Zn4SSe3 (Pm) by PET-MAD-S 1.6 (machine-learned potential) => V/N 22 Å³ per atom
NiMo (Pm-3m) by r2SCAN+SOC => DOS within ~0.2 eV of EF 1.473 states/eV per atom
TaV2MoO6 (R3), ε_biax = -1.6% in the (0001) plane by PBEsol => V/N 10 Å³ per atom
InGaPSb (P3m1) by PBE0-1/3 => V/N 27 Å³ per atom
corundum-type Mg4Ta2O9, ε_biax = +3% in the (11-20) plane by PBEsol => directionally averaged hole effective mass (harmonic mean) 1.168 m₀, E_strained − E_unstrained 15.90 meV per atom, mean biaxial stress (tension positive) 7.838 GPa
CaSb (P63/mmc), +3% biaxial strain in the (0001) plane by TPSSh => mean biaxial stress (tension positive) 2.229 GPa
Ta4GaB (P4/mcc) by HSE06 (remark: doubtful: it includes the strain energy of another functional's geometry) => formation energy per atom -0.5 eV per atom
C18H4F4N4S4 (P-1), at 1 GPa by HSE06+D3 => V/N 12 Å³ per atom [measured: C18H4F4N4S4 (P-1) at ambient pressure: volume = 12.15 Å³/atom (93 K, diffraction)]
C4H6O2S2 (P-1) by PBEsol => calculated band gap 2.4 eV
M-type LuTaO4, ε_biax = -1% in the (001) plane by PET-OMat-S (machine-learned potential) => V/N 12 Å³ per atom [measured: unstrained LuTaO4 (P2/c): volume = 11.92 Å³/atom (diffraction)]
Cs2InCl5 (P4/mmm) by SevenNet-l3i5 (machine-learned potential) => bulk modulus B0 9 GPa
RbZnCoH6 (P312) by LDA => directionally averaged hole effective mass (harmonic mean) 1.649 m₀, arithmetic mean of the Voigt and Reuss shear moduli 19.21 GPa, VRH Young's modulus 50.59 GPa, elastic stiffness constant C11 98.48 GPa, elastic stiffness constant C12 41.76 GPa
Sr3Ta2TiO9 (P-3m1), -1.6% uniaxial strain along [11-20] by mBEEF => calculated band gap 0.0 eV
Ni2Ga2Se5 (P-3m1) by HSE06 (remark: doubtful: it includes the strain energy of another functional's geometry) => formation energy per atom -0.4 eV per atom
Li2O (Pnma), +0.75% uniaxial strain along [001] by r²SCAN (remark: doubtful: the differences between the cells may be largely numerical noise or rounding) => CBM effective mass 0.83 m₀
Ir2Si (I4/mmm), on the lattice of Pt2Si by r2SCAN-L => DOS within ~0.2 eV of EF 0.851 states/eV per atom, average Fermi velocity 6.219 10⁵ m/s
anti-Ruddlesden–Popper Ca4Bi2O, [001], [100] shear strain component = +3.6% by GLLB-SC => CBM effective mass 0.26 m₀
ScTiMn4 (F-43m), tetrahedral spin order by WC => net magnetization 0.0 μ_B/atom
TiRuAl (Amm2), under uniaxial strain of +1.5% in the [001] direction by r²SCAN => longest Ti–X distance (X = first-shell neighbor) 3.148 Å, average lateral strain -0.474 %
Pt2PdFe3 (P3m1) by PBEsol => V/N 13 Å³ per atom
Ti3IrN (Pm-3m) by PET-OMat-S (machine-learned potential) => V/N 14 Å³ per atom
H2MnO2 (C2/m) by LDA => largest local magnetic moment (spin contribution) 4.792 μB [measured: H2MnO2 (trigonal, P-3m1): ordered moment = 4.9 μB (for Mn, 4.2 K)]
Sn2Ta2O7 (C2/m) by HLE17 (remark: doubtful) => CBM effective mass 1.17 m₀
HfZrV6Ge4 (Amm2) by PBEsol => DOS within ~0.4 eV of EF 0.571 states/eV per atom